crystal & symmetry & case & functional & remark & result & expt. \\
\hline
orthorhombic SiS2 & Ibam, #72 & +1.6% biaxial strain parallel to (001) & r2SCAN+D4 & - & me* 0.88 m0 & - \\
monoclinic GaB4P5 & Cm, #8 & - & GFN1-xTB (tight binding) & without LO-TO splitting & highest Γ-point phonon frequency 707 cm⁻¹ & - \\
cubic ordered Cd0.5Zn0.5Ga2O4 & F-43m, #216 & - & GFN1-xTB (tight binding) & - & bulk modulus 87 GPa & - \\
monoclinic HfNiGeSi & Pm, #6 & -1.2% biaxial strain parallel to (001) & PBE & - & largest Si–ligand distance in the first coordination shell 2.414 Å; strain along the (001) plane normal 1.142 % & - \\
orthorhombic CoNi2Si6 & Immm, #71 & under uniaxial strain of -1% in the [010] direction & PBEsol & - & D(E) averaged from about 0.2 eV below to about 0.2 eV above EF 0.147 states/eV per atom; E_strained − E_unstrained 0.493 meV per atom; uniaxial stress σ (positive in tension) -1.334 GPa & - \\
L10 NiCu & P4/mmm & -2.4% biaxial strain in the (001) plane & PET-OMat-S (machine-learned potential) & - & E_strained − E_unstrained 7.565 meV per atom; mean biaxial stress (tension positive) -4.861 GPa & - \\
monoclinic ordered CdS0.6Se0.4 & Cm, #8 & - & PET-OMat-S (machine-learned potential) & - & cell volume per atom 27.6 Å3/atom & - \\
triclinic Ca4Mn2Fe7O17 & P1, #1 & - & PBE+U & - & E_f -2.18 eV per atom & - \\
Mo2CoCu & Pmm2 & at 8 GPa & RPBE & - & DOS(EF) 0.914 states/eV per atom; mean Fermi speed 3.056 10⁵ m/s & - \\
orthorhombic Mg2CdZn3O6 & Pmmm, #47 & +1.6% biaxial strain parallel to (001) & PBEsol & - & cell volume per atom 10.5 Å3/atom & - \\
orthorhombic TiV2Si6 & C222, #21 & - & PW91 & - & computed Eg 0.00 eV & - \\
Heusler FeCo2Ge & Fm-3m, #225 & - & r²SCAN & - & net magnetization 1.50 μB per atom & saturation moment per atom 1.427 μB (polycrystal, 1.8 K, VSM) \\
spinel ZnIn2O4 & - & - & WC & - & computed Eg^dir 1.218 eV & - \\
CdSn5O6 & Cm & - & vdW-DF & - & me* 0.45 m0 & - \\
eta-AuSn4 & Ccce, #68 & -0.75% biaxial strain parallel to (001) & PET-OMAD-S (machine-learned potential) & - & E_strained − E_unstrained 0.723 meV per atom; mean biaxial stress (tension positive) -0.638 GPa & - \\
tetragonal Ba2PbTiO6 & P4/mmm, #123 & pressurized to 8 GPa & HSEsol & - & computed Eg^dir 2.052 eV & - \\
cubic Laves phase SrPd2 & Fd-3m & - & PBEsol+SOC & - & computed Eg 0.00 eV & - \\
trigonal LaY2LuO6 & P3m1, #156 & - & PBE & - & harmonic average of the effective mass of holes over crystal directions 1.279 m0 & - \\
GeBi2S2Te2 & - & sheet, +1% in-plane biaxial strain & PBEsol & - & mean nearest-neighbour distance 2.857 Å; distance between the outermost atomic planes 10.32 Å; minimum first-shell coordination distance d_min of Ge 2.789 Å; largest Ge–ligand distance in the first coordination shell 2.789 Å & - \\
Ga3AlO6 & R3 & +1.6% biaxial strain in the (0001) plane, other dimensions held & PBEsol & - & harmonic average of the effective mass of holes over crystal directions 1.593 m0; E_strained − E_unstrained 8.306 meV per atom; mean biaxial stress (tension positive) 8.545 GPa & - \\
orthorhombic CoCuGaSb & Pmc21, #26 & +2% biaxial strain parallel to (001) & SevenNet-l3i5 (machine-learned potential) & - & cell volume per atom 15.9 Å3/atom & - \\
monoclinic Hf2TiCrN4 & P2/m, #10 & +1.5% biaxial strain parallel to (100) & r2SCAN+rVV10 & - & net magnetization 0.25 μB per atom & - \\
rhombohedral RhCo & R-3m, #166 & under uniaxial strain of +1% in the [11-20] direction & CHGNet 0.3.0 (machine-learned potential) & - & cell volume per atom 12.7 Å3/atom & - \\
theta-Al2O3 & C2/m & - & r²SCAN & without LO-TO splitting & highest Γ-point phonon frequency 843 cm⁻¹ & Al2O3 (corundum, R-3c): highest zone-centre phonon 751 cm⁻¹ (ceramic, Raman backscattering) \\
orthorhombic ordered Sn0.25Ge0.75S0.25Se0.75 & Pmm2, #25 & under uniaxial strain of -1.5% in the [001] direction & PBEsol & - & computed Eg 0.00 eV & - \\
trigonal TaReS2Se2 & P3m1, #156 & - & PBE+D3(BJ) & - & E_f -0.63 eV per atom & - \\
monoclinic WO3 & P21/c, #14 & shear strain of +1.8% between the [100] and [010] directions & PBE & doubtful: the cell may not be fully relaxed & mean nearest-neighbour distance 1.814 Å; minimum first-shell coordination distance d_min of W 1.788 Å; largest W–ligand distance in the first coordination shell 2.144 Å & - \\
Sr2HfSnO6 & P4/m & - & MACE-MPA-0+D3(BJ) (machine-learned potential) & - & stiffness matrix element C44 89.96 GPa; Poisson's ratio from the Hill-averaged bulk and shear moduli 0.246; longitudinal wave velocity of the polycrystalline aggregate 6.290 km/s; polycrystalline shear wave velocity 3.653 km/s; ΘD (elastic) 506.1 K & - \\
trigonal Al5InN6 & P31m, #157 & +3% biaxial strain parallel to (0001) & PET-OMAD-S (machine-learned potential) & without LO-TO splitting & highest Γ-point phonon frequency 704 cm⁻¹ & - \\
trigonal Te & P3121 & - & r2SCAN+D3(BJ)-ATM & - & cell volume per atom 34.7 Å3/atom & volume 33.77 Å³/atom (diffraction) \\
orthorhombic YAlSe3 & Imma, #74 & - & PBEsol & - & E_f -1.21 eV per atom & - \\
tetragonal PbSnSeTe & P4/mmm, #123 & shear strain of +3.6% between the [110] and [001] directions & PBEsol & - & E_strained − E_unstrained 1.909 meV per atom; σ_shear 0.565 GPa & - \\